DFT results

1. AlCoCu₂ (P4mm): WC magnetic moment 0.1 μB/atom
2. CuLuS₃Sr (Cmcm), (001) plane strained biaxially by +1.5%: r2SCAN lattice constant a 3.952 Å, lattice constant b 13.17 Å, lattice constant c 9.948 Å, density 5.417 g/cm³, mean distance to the nearest neighbour 2.503 Å, shortest distance from Sr to its first shell of neighbours 3.016 Å [experimental value: CuLuS3Sr (Cmcm): a = 3.911, b = 12.95, c = 10.021 Å (298 K, diffraction, on the paper's own axes)]
3. MoWS2Se2 (P-6m2), +1.5% biaxial strain in the (0001) plane: PBE+D3(BJ) strain normal to the (0001) plane -0.525 %
4. CdS (P6₃mc), keeping the CdSe lattice: rVV10 hole mass (harmonic mean over directions) 0.224 m_e [experimental value: unstrained CdS (wurtzite, P63mc): hole mass 0.8 m_e]
5. HfN₂W (P-6m2): SevenNet-0 (machine-learned potential) formation energy -0.9 eV/atom
6. Ba₂In₂O₅ (Ima2), [100] axis strained uniaxially by -2%: WC calculated smallest direct gap 1.118 eV [experimental value: Ba2In2O5 (Ima2): optical gap 2.94 eV (at an unstated temperature, by diffuse reflectance spectroscopy, on a polycrystal)]
7. P₂W (C2/m), [001] axis strained uniaxially by -2.4%: r2SCAN density of states within about 0.2 eV of the Fermi level 0.311 states/eV per atom, energy relative to the unstrained cell 8.336 meV/atom, uniaxial stress, positive in tension -7.107 GPa
8. HfPtS4 (P2/m), -2.4% biaxial strain in the (100) plane: LDA calculated smallest direct gap 0.730 eV